Calculated properties

Formula, Space group, System, measured, Method, Remark, Result
YRu2Ge2, "I4/mmm, #139", -, -, PBEsol, -, DOS within ~0.2 eV of EF 0.562 states/eV per atom; Drude plasma energy ħω_p averaged over directions 4.436 eV; in-plane Drude plasma frequency 3.807 eV; Drude plasma energy ħω_p along the c axis 5.481 eV; direction-averaged resistivity scaling figure of merit (ρ0λ) 12.82 10⁻¹⁶ Ω m²; product of resistivity and electron mean free path in the ab plane 16.09 10⁻¹⁶ Ω m²
Sc3Pd2Ga, P4/mmm, -, -, PET-OMat-S (machine-learned potential), without LO-TO splitting, highest optical phonon frequency at Γ 247 1/cm
NaCl-type chromium monocarbide, -, +0.8% biaxial strain in the (110) plane, -, PBEsol, -, lowest ω_opt(Γ) (< 0 if imaginary) 461.8 1/cm
Cs2ScAlTe4, "C2, #5", +3% biaxial strain in the (001) plane, -, SOGGA11, doubtful: it relaxed to a cell whose proportions differ from the given one's by over 8%, lowest ω_opt(Γ) (< 0 if imaginary) 10.11 1/cm; average electronic part of the relative permittivity 3.217; mean long-wavelength refractive index 1.794
VSe2, R3m, -, -, LDA, -, DOS within ~0.2 eV of EF 0.935 states/eV per atom; average Fermi velocity 2.185 10⁵ m/s; spin polarisation in the vicinity of the Fermi level -7.64 %; highest spin magnetic moment among all atomic sites 0.244 Bohr magnetons
Ta4AlSi, "I422, #97", -, -, vdW-DF2, -, DOS within ~0.2 eV of EF 0.655 states/eV per atom
V2GeSn, "Pmm2, #25", -, -, rev-vdW-DF2, -, volume 19.6 Å3/atom
Au5InF8, "I-4, #82", on the lattice of Ag5InF8, -, BLYP, -, calculated band-gap energy 0.00 eV
In3AsSeS, "C2, #5", -, -, r2SCAN, -, DOS within ~0.4 eV of EF 0.266 states/eV per atom; maximum zone-centre phonon frequency ω_max of the modelled cell 183.2 1/cm
PtCuPSe2, "Cmc2_1, #36", on the lattice of PtCuPS2, -, WC, -, DOS within ~0.2 eV of EF 0.093 states/eV per atom
Ti3Ru2Ga, "P4/mmm, #123", -, -, HSE06, without LO-TO splitting, highest optical phonon frequency at Γ 341 1/cm
Ru2PtPd, "P4/mmm, #123", on the lattice of Fe2PtPd, -, HSE06, -, DOS within ~0.2 eV of EF 1.030 states/eV per atom; average Fermi velocity 5.024 10⁵ m/s
CuBS2, I-42d, -, "band gap 3.61 eV (powder, UV-Vis diffuse reflectance)", HSE06, -, calculated band-gap energy 2.79 eV
MnAuF6, "R-3, #148", -, -, LDA, doubtful: it includes the strain energy of another functional's geometry, ΔEf -1.84 eV atom⁻¹
Al5N4As, Imm2, -, -, PBEsol, without LO-TO splitting, highest optical phonon frequency at Γ 727 1/cm
FeCu4S4, "I-42m, #121", -, -, HSE06, -, DOS within ~0.2 eV of EF 0.259 states/eV per atom; spin polarisation in the vicinity of the Fermi level 92.82 %; highest spin magnetic moment among all atomic sites 3.599 Bohr magnetons